Computed values

Within PBE+D3(BJ), Li4AuInSn2 [R-3m] is found to have an electronic DOS in a window of about ±0.2 eV centered on the Fermi energy of 0.289 states/eV per atom. Within HSE03, MgSr3O4 [P4/mmm] is found to have a calculated VBM–CBM gap of 4.37 eV. Within LAK, TiLaO2Te [P4/mmm] (remark: doubtful) is found to have a largest atomic spin magnetic moment of 0.522 Bohr magnetons. PbCsBrCl2 [P4/mmm] was studied in PET-OMat-S (machine-learned potential), where its single-crystal elastic constant C44 equals 4.44 GPa, its Poisson's ratio νH in the Hill approximation equals 0.312, its polycrystalline P-wave velocity equals 2.797 km/s, its transverse sound velocity vt of the polycrystalline aggregate equals 1.461 km/s and its ΘD (elastic) equals 142.8 K. Within rigid-ion Morse (force field), CaSrO2 [R-3m] is found to have a Hill-averaged shear modulus GH of 51.99 GPa, a Young's modulus E in the Hill approximation of 131.9 GPa, a single-crystal elastic constant C11 of 158.8 GPa, a single-crystal elastic constant C12 of 54.09 GPa, a single-crystal elastic constant C13 of 70.96 GPa and a single-crystal elastic constant C33 of 147.0 GPa. Nb5C2Ge2Sn [R3m] was studied in r²SCAN, where its volume per atom equals 18.0 Å^3/atom. Mg5SSe3Te [Imm2] was studied in GGA-PBE, where its ΔEf equals -1.20 eV per atom. BiSbSeTe2 [Pm] (+4.5% shear, axes [010] and [100]) was studied in PBE+D3(BJ), where its average distance from each atom to its closest neighbor equals 2.951 Å, its shortest Te–neighbor distance in the first coordination shell equals 2.958 Å and its longest Te–X distance (X = first-shell neighbor) equals 3.158 Å. CdSn3S4 [P4mm] was studied in LDA (remark: doubtful), where its electronic DOS in a window of about ±0.2 eV centered on the Fermi energy equals 0.195 states/eV per atom. silicon carbide [P-6m2] was studied in rVV10, where its lattice constant a equals 3.303 Å, its c-axis length equals 14.75 Å, its ρ equals 1.911 g cm⁻³, its average distance from each atom to its closest neighbor equals 1.907 Å and its closest interatomic contact involving silicon equals 1.907 Å. In experiments on SiC (α (6H), P63mc), the density is 3.2 g/cm³. TiSSe [P3m1] was studied in PBE+D3(BJ), where its incompressibility equals 42 GPa. MoW2Si6 [C2/m] (-1.5% (001) biaxial strain) was studied in GGA-PBEsol, where its calculated VBM–CBM gap equals 0.00 eV. Within vdW-DF2, Ti2NiMnO6 [R3] (remark: not the ground state) is found to have a net magnetization of 0.70 μB/atom. V2CdO5 [Pmmn] was studied in PBE+U, where its volume per atom equals 13.3 Å^3/atom. Al3FeCo2Ni2 [I4mm] (+1.6% uniaxial strain along [100]) was studied in GGA-PBEsol, where its c-axis length equals 11.06 Å, its ρ equals 6.708 g cm⁻³, its average distance from each atom to its closest neighbor equals 2.435 Å, its shortest Co–neighbor distance in the first coordination shell equals 2.412 Å, its longest Co–X distance (X = first-shell neighbor) equals 2.886 Å and its mean strain normal to the load axis equals -0.401 %. half-Heusler LaPtBi [F-43m] was studied in PET-OMat-S (machine-learned potential), where its polycrystalline P-wave velocity equals 3.414 km/s, its transverse sound velocity vt of the polycrystalline aggregate equals 1.803 km/s and its ΘD (elastic) equals 197.1 K. ZrHf3O8 [C222] (+2% biaxial strain in the (010) plane) was studied in GGA-PBEsol, where its longest O–X distance (X = first-shell neighbor) equals 2.124 Å and its lattice strain perpendicular to the (010) planes equals -2.379 %. germanium nitride [I-43d] was studied in LDA, where its volume per atom equals 10.9 Å^3/atom. Within GGA-PBE, SnSiC2 [P6_3mc] is found to have a ΔEf of 0.41 eV per atom. Within GGA-PBEsol, Nb3TaC2N2 [Pmm2] ((001) plane strained biaxially by +1.5%, remaining dimensions unchanged) is found to have an electronic DOS in a window of about ±0.2 eV centered on the Fermi energy of 0.558 states/eV per atom, an elastic strain energy of 11.92 meV atom⁻¹ and a mean in-plane stress σ∥ (positive = tensile) of 11.50 GPa. CdZn2Mg3S3Se3 [P31m] (uniaxial strain ε = +2.4% along [0001]) was studied in HSE06@PBE, where its calculated Eg^dir equals 2.707 eV. Within r²SCAN, Sn2WCrS8 [Pmm2] (remark: doubtful: the cells may differ in a second way, such as a distortion that only some of them made, so their differences needn't come from the stated change) is found to have an electronic DOS in a window of about ±0.4 eV centered on the Fermi energy of 0.357 states/eV per atom. SnAg2Au [Pmm2] (+0.8% (010) biaxial strain) was studied in PET-OMAD-S (machine-learned potential), where its volume per atom equals 18.9 Å^3/atom. Within r²SCAN, Si3GeO8 [Pmmm] (+1.5% axial strain along [100] at fixed cross-section) is found to have an electron effective mass of 0.43 mₑ. V2RuFe [P4/mmm] (+1.6% biaxial strain in the (100) plane) was studied in CHGNet 0.3.0 (machine-learned potential), where its volume per atom equals 12.9 Å^3/atom. Within GGA-PBE, Zr2PbBaO6 [Pmm2] is found to have a ΔEf of -2.89 eV per atom. GaIn2PAs2 [P3m1] (+3% axial strain along [0001] at fixed cross-section) was studied in GGA-PBEsol, where its calculated VBM–CBM gap equals 0.00 eV. TiZrCaBaO6 [F-43m] was studied in GGA-PBE (remark: doubtful), where its direction-averaged hole mass mh (harmonic mean) equals 1.246 mₑ. Within PW91, copper iron selenide [R-3m] (C2/m before relaxation) (remark: doubtful: it includes the strain energy of another functional's geometry) is found to have a ΔE (vs. R-3m phase) of 0.08 meV atom⁻¹. Within LDA, TlLi [Fd-3m] (in the LiCd lattice) (remark: doubtful) is found to have a mean Fermi speed of 8.857 10⁵ m/s. cobalt fluoride [P4_2/mnm] was studied in GGA-PBEsol, where its lattice constant a equals 4.644 Å, its c-axis length equals 3.153 Å, its ρ equals 4.734 g cm⁻³ and its average distance from each atom to its closest neighbor equals 1.986 Å. In the lab, it shows a = 4.695, c = 3.177 Å (diffraction) and a density of 4.46 g/cm³ (298 K). SnGeCO [P3m1] was studied in PW91 (remark: doubtful), where its electronic DOS in a window of about ±0.2 eV centered on the Fermi energy equals 0.068 states/eV per atom.